NbW2CN2 [No. 156] / GGA-PBE / electronic DOS in a window of about ±0.4 eV centered on the Fermi energy 0.293 states/eV per atom
Zr3GeO8 [I-42m], neutral Ge-on-Zr antisite (8-fold site), 24-atom cell / GGA-PBE / average displacement of first-nearest-neighbor atoms away from the defect site -0.045 Å / maximum host-atom displacement Δr_max 0.091 Å
wurtzite zinc oxide (10-10) surface [No. 186], t_film = 11.2 Å / HSE06@PBE / calculated direct band gap 2.565 eV; vs experiment: bulk ZnO (P63mc): band gap = 3.4 eV
GaBSb2 (11-20) surface [No. 156], t_film = 6.0 Å / GGA-PBEsol / electron work function 4.21 eV
MgZnSSe (11-20) surface [No. 160], t_film = 4.0 Å / HSE06@PBE / calculated band gap E_g 4.04 eV
LaMn2Ge2 [I4/mmm] / LDA / magnetic moment 0.72 μB per atom; vs experiment: saturation moment per atom = 0.6 μB (ThCr2Si2 type, powder, 4.2 K, at 20 kOe, Faraday method)
TiNbO4 (010) surface [No. 65], t_film = 10.1 Å / GGA-PBEsol / calculated band gap E_g 0.00 eV
WMo3S4Te4 [No. 156], Sb-on-Te substitution (site 1 of 4), on 1 of 12 sublattice sites / GGA-PBE (remark: doubtful: it includes the strain energy of another functional's geometry) / substitutional energy 0.98 eV
K2O6BrCl [No. 160], neutral vacancy on the K sublattice (site 1 of 2), 70-site supercell / LDA (remark: doubtful: the moment doesn't fit the electron count, so bands are partly filled on this k-mesh) / total spin magnetic moment of the cell 0.646 μB / largest local magnetic moment (spin contribution) 0.022 μB
ordered In0.8Ga0.2P (11-20) surface [No. 160], t_film = 8.2 Å / HSE06+D3(BJ)-ATM / calculated direct band gap 2.084 eV; vs experiment: bulk In0.8Ga0.2P (alloy, F-43m): band gap = 1.54 eV (single crystal, 300 K, direct, absorption)
GaAl2P2As [No. 1], neutral vacancy on the P sublattice (site 2 of 4), 24-site supercell / WC / calculated electronic gap between occupied and empty levels 0.000 eV
In5AlAs6 [No. 156], Pb-on-In substitution (site 1 of 5), on 1 of 15 sublattice sites / r²SCAN (remark: doubtful: it includes the strain energy of another functional's geometry) / substitutional energy 1.47 eV
AgHf2Sb3 [P-4m2], neutral Ag vacancy, 24-atom cell / GGA-PBEsol (remark: doubtful: the average over energy may be far from the value at the Fermi level itself, and can even change the other way) / electronic DOS in a window of about ±0.4 eV centered on the Fermi energy 0.505 states/eV per atom
LiBC [P63/mmc], (11-20) surface, 5.5 Å film / GGA-PBEsol (remark: doubtful: it includes the strain energy of another functional's geometry) / specific surface energy 3.17 J m⁻²
GaAlAsP [Cm], (010) surface, 5.9 Å film / GGA-PBEsol / specific surface energy 0.89 J m⁻²
lautite (CuAsS), (100) slab, t_film = 16.8 Å / PBE+D3 / electron work function 4.27 eV